First-principles data

DFT-PBEsol gives BaPb2As2O8 (P1, no. 1) (+2% (010) biaxial strain, out-of-plane dimension fixed) a computed smallest direct gap of 3.482 eV.

Experimentally, unstrained TiO2 (anatase, I41/amd) has a smallest direct gap of 3.98 eV (experiment quoted from earlier work). PBEsol0 predicts that titanium dioxide (TiO2) (Pca21, no. 29) (constrained to the HfO2 lattice) has a computed smallest direct gap of 4.194 eV.

HSE06@PBE predicts that LiAuS (Fddd, no. 70) (biaxial ε∥ = +1%, (100) plane) has a computed smallest direct gap of 2.136 eV.

Experimentally, SiC (cubic, F-43m) has a smallest direct gap of 6.0 eV (300 K). GW (G₀W₀@PBEsol) predicts that 2H-silicon carbide has a computed smallest direct gap of 4.987 eV.

rSCAN predicts that elpasolite Cs2LiLaCl6 (Fm-3m) (on the lattice of Cs2LiYCl6) has a computed smallest direct gap of 5.239 eV.

DFT-PBEsol predicts that GeSi2N4 (Pm, no. 6) (biaxial ε∥ = -2%, (100) plane) has a computed smallest direct gap of 3.868 eV.

DFT (LDA) gives Cd8S7Se (P3m1, no. 156) a computed smallest direct gap of 0.617 eV.

BLYP gives strontium zirconate (SrZrO3) (Pm-3m, no. 221) (constrained to the SrRuO3 lattice) a computed smallest direct gap of 3.762 eV.

HSE06@PBE predicts that a freestanding sheet of germanium monosulfide (GeS) (biaxial in-plane strain ε = +0.75%) has a computed smallest direct gap of 2.700 eV.

r²SCAN+D3(BJ)-ATM predicts that TiPtS2Se2 (P2/m, no. 10) has a computed smallest direct gap of 0.636 eV.

DFT-PBEsol gives Sc2HfO5 (Cmc21, no. 36) a computed smallest direct gap of 4.711 eV.

GW (G₀W₀@PBE) gives CaSnF6 (R-3) a computed smallest direct gap of 9.590 eV.

When MgSe (zinc blende, F-43m) is measured, the band gap is 4.05 eV (300 K). hybrid DFT (HSE06) predicts that B4 magnesium selenide has a computed smallest direct gap of 3.650 eV.

DFT (LDA) predicts that Ge3Si3N8 (Pm, no. 6) (ε = +2% along [001], all other strain components zero) has a computed smallest direct gap of 3.010 eV.

When unstrained PtS (tetragonal, B17, P42/mmc) is measured, the optical gap is 0.8 eV (polycrystal). HSE06@PBE predicts that platinum(II) sulfide (PtS) (P42/mmc, no. 131) (biaxial ε∥ = -2%, (001) plane) has a computed smallest direct gap of 1.575 eV.

Experimentally, unstrained ZnGeAs2 (I-42d) has a band gap of 1.16 eV (thermal gap, extrapolated to 0 K, conductivity). DFT-PBEsol gives chalcopyrite zinc germanium arsenide (-1.5% (110) biaxial strain, out-of-plane dimension fixed) a computed smallest direct gap of 0.311 eV.

DFT-PBE gives BC2N (Pmm2) (-0.75% biaxial strain in the (100) plane) a computed smallest direct gap of 1.909 eV.

DFT (LDA) predicts that rhombohedral aluminum carbide (uniaxial strain ∥ [0001]: +2%) has a computed smallest direct gap of 1.996 eV.

DFT (r2SCAN) predicts that BaSr2Cl6 (P-6, no. 174) (biaxial ε∥ = -4.5%, (0001) plane) has a computed smallest direct gap of 5.523 eV.

revPBE gives MgZn2S3 (P3m1, no. 156) a computed smallest direct gap of 2.483 eV.

In the lab, unstrained BaTiO3 (Pm-3m) shows a band gap of 3.41 eV (thermal gap from high-temperature equilibrium conductivity (above 600 C), conductivity minimum vs PO2). DFT-PBEsol predicts that cubic perovskite barium titanate (biaxial ε∥ = +2%, (001) plane) has a computed smallest direct gap of 1.734 eV.

HSE06@PBE predicts that Sr2SnS4 (Ama2, no. 40) (uniaxial strain ∥ [100]: +2%) has a computed smallest direct gap of 3.528 eV.

In the lab, ZrO2 (monoclinic, P21/c) at ambient pressure shows a smallest direct gap of 5.3 eV (electron energy loss spectroscopy). WC gives c-zirconia (external pressure of 10 GPa) a computed smallest direct gap of 3.789 eV.

PBE+D3(BJ) predicts that Ag4ClI3 (P3m1) (+2% uniaxial strain along [11-20], other dimensions held) has a computed smallest direct gap of 1.151 eV.

hybrid DFT (HSE06) gives InAl2GaO6 (R3, no. 146) a computed smallest direct gap of 5.160 eV.

GW (G₀W₀@PBEsol) predicts that BiAlO3 (P63/mmc, no. 194) has a computed smallest direct gap of 2.516 eV.

GFN1-xTB (tight binding) predicts that GeSi7 (Pmm2, no. 25) has a computed smallest direct gap of 0.490 eV.

HSE06@PBE predicts that SnGe3Se3Te (Pm, no. 6) (uniaxial strain ∥ [010]: +1.5%) has a computed smallest direct gap of 0.985 eV.

HSE06@PBE gives SrBr2 (Fm-3m) (on the lattice of SrCl2) a computed smallest direct gap of 5.427 eV.

hybrid DFT (HSE06) gives HfSiO4 (P-4m2) a computed smallest direct gap of 4.119 eV.

B3LYP gives PbTi2SnO6 (P4/mmm) (at 4.5 GPa) a computed smallest direct gap of 2.642 eV.

In experiments on unstrained Ga0.5In0.5P (alloy, F-43m), the band gap is 1.9 eV (298 K, direct, random alloy (disordered Ga/In)). PBE0 gives InGaP2 (P-4m2, no. 115) (constrained to the InGaAs2 lattice) a computed smallest direct gap of 1.944 eV.